Simulation summary

When the I_Se defect in MgHgZn2Se4 (magnesium mercury zinc selenide) (I-42m) (on 1 of 16 sublattice sites) is calculated with N12 (remark: doubtful: it includes the strain energy of another functional's geometry), the ΔE_sub is 1.33 eV.
When the V_Sc[0] defect in Sc2ZrCoCu2Al3 (Amm2) (36-atom supercell, elemental reference states) is calculated with HSE (remark: doubtful: it includes the strain energy of another functional's geometry), the defect formation enthalpy ΔHf is 3.57 eV.
When Hf6AuAs2 (hafnium gold arsenide) (P-62m) is calculated with GGA-PBEsol, the elastic stiffness coefficient c33 is 195.5 GPa, the elastic stiffness coefficient c44 is 88.83 GPa, the VRH Poisson's ratio is 0.291, the longitudinal wave velocity of the polycrystalline aggregate is 4.212 km s⁻¹, the aggregate shear-wave velocity VS is 2.288 km s⁻¹ and the Debye temperature derived from elastic moduli is 283.5 K.
When the Mo-Ru-Ni compound Mo2Ru3Ni (P-6m2) is calculated with GGA-PBEsol, the unit-cell parameter a is 2.722 Å and the unit-cell parameter c is 12.73 Å.
We ran r²SCAN+SOC on Y2Sc2GeBiTe2 (P2/m) and found that its atomic volume is 27.3 Å³ per atom.
We ran rev-vdW-DF2 on CuClI (C2/m) and found that its electronic DOS in a window of about ±0.2 eV centered on the Fermi energy is 0.471 states/eV per atom.
When the Vac_Nb[0] defect in NbVP (niobium vanadium phosphide) (P31m) (27-atom simulation cell) is calculated with r²SCAN, the electronic DOS in a window of about ±0.4 eV centered on the Fermi energy is 0.755 states/eV per atom.
We ran vdW-DF-cx on Zr6Al2InN3 (zirconium aluminum indium nitride) (Cmcm) (remark: doubtful: it includes the strain energy of another functional's geometry) and found that its E_f is -1.33 eV per atom.
When the (100) surface of Ru-Rh-Al compound Ru3RhAl4 (I4/mmm) (10.5 Å thick) is calculated with r²SCAN, the calculated energy band gap is 0.00 eV.
We ran GGA-PBEsol on the As_Se defect in Cu2InSeS2 (Cc) (on 1 of 6 sublattice sites) and found that its electronic DOS in a window of about ±0.4 eV centered on the Fermi energy is 0.444 states/eV per atom.
When bulk Tl3AsSe3 (R3m) is measured, the band gap is 1.3 eV. When the (11-20) surface of Tl3AsSe3 (R3m) (14.7 Å film) is calculated with HSE06@PBE, the calculated direct band gap is 1.550 eV.
We ran r²SCAN on In substituting for Tl in AgTl2CrCl6 (C2/m) (1 in 8) and found that its unit-cell parameter a is 12.18 Å, its cell length b is 7.026 Å, its unit-cell parameter c is 7.215 Å, its ⟨dNN⟩ (dopant site, 5-fold coordination) is 3.282 Å and its change in cell volume per atom is -0.177 %.
When the V_Ba[0] defect (next to 8 Au and 4 Si) in Ba2Au3Si (barium gold silicide) (Pmm2) (24-atom simulation cell) is calculated with r²SCAN+SOC, the electronic DOS in a window of about ±0.4 eV centered on the Fermi energy is 0.503 states/eV per atom.
When the (110) surface of V-Ru-Co-Ga compound VRuCoGa (P4mm) (8.4 Å thick) is calculated with rev-vdW-DF2, the work function is 4.92 eV.
We ran GGA-PBEsol on the (11-20) surface of CrTi2MoN4 (chromium titanium molybdenum nitride) (P3m1) (5.6 Å thick) and found that its average nearest-neighbour interatomic distance is 1.967 Å, its geometric slab thickness excluding atomic radii is 4.113 Å and its separation of the closest pair of atoms is 1.872 Å.
We ran TM on the Ta_Te[0] defect (2-fold site) in TaTe5 (tantalum telluride) (Cmcm) (supercell of 36 atoms, under tantalum-rich conditions) (remark: doubtful: it includes the strain energy of another functional's geometry) and found that its defect formation enthalpy ΔHf is 1.60 eV.
When the (100) surface of CaGa2Al2 (P4/nmm) (4.3 Å film) is calculated with GGA-PBEsol, the work function is 3.98 eV.
When a neutral In-on-As antisite (site 3 of 3) in In4Ga2As3Sb3 (P1) (36-atom cell, from the pure elements) is calculated with r²SCAN+D3(BJ)+SOC (remark: doubtful: it includes the strain energy of another functional's geometry), the defect formation enthalpy ΔHf is 2.00 eV.
When the (100) surface of NbCuAl (I4mm) (8.6 Å film) is calculated with BEEF-vdW, the work function is 4.12 eV.
We ran r²SCAN on the (100) surface of Pt-Ni compound Pt7Ni4 (P-1) (9.1 Å thick) and found that its electronic DOS in a window of about ±0.2 eV centered on the Fermi energy is 0.789 states/eV per atom, its spin polarisation near the Fermi level is -38.21 % and its maximum local spin moment is 1.167 μB.
When the Zr_Ti defect in TiTaGe (titanium tantalum germanide) (P31m) (on 1 of 9 sublattice sites) is calculated with GGA-PBEsol, the ΔE_sub is 0.64 eV.
In experiments on undoped InGaZnO4 (R-3m), the band gap is 3.27 eV (powder, optical gap). We ran HSE on the H_O defect (3-fold site) in InGaZnO4 (indium gallium zinc oxide) (Cmcm) (12.5% H-doped) and found that its calculated largest energy gap near the Fermi level is 2.965 eV and its calculated energy gap between occupied and unoccupied states is 0.000 eV.
We ran GGA-PBEsol on the In_Sn defect in Sr-Ca-Ni-Sn compound SrCaNi4Sn2 (P-6m2) (on 1 of 8 sublattice sites) and found that its electronic DOS in a window of about ±0.4 eV centered on the Fermi energy is 0.661 states/eV per atom.
When TiMnSb (titanium manganese antimonide) (P4/nmm) is calculated with GGA-PBEsol, the electronic DOS in a window of about ±0.2 eV centered on the Fermi energy is 0.582 states/eV per atom, the shear modulus (VRH average) is 48.36 GPa, the VRH-averaged elastic modulus E is 128.6 GPa, the elastic stiffness coefficient c11 is 208.0 GPa, the elastic stiffness coefficient c12 is 93.53 GPa and the elastic stiffness coefficient c13 is 73.17 GPa.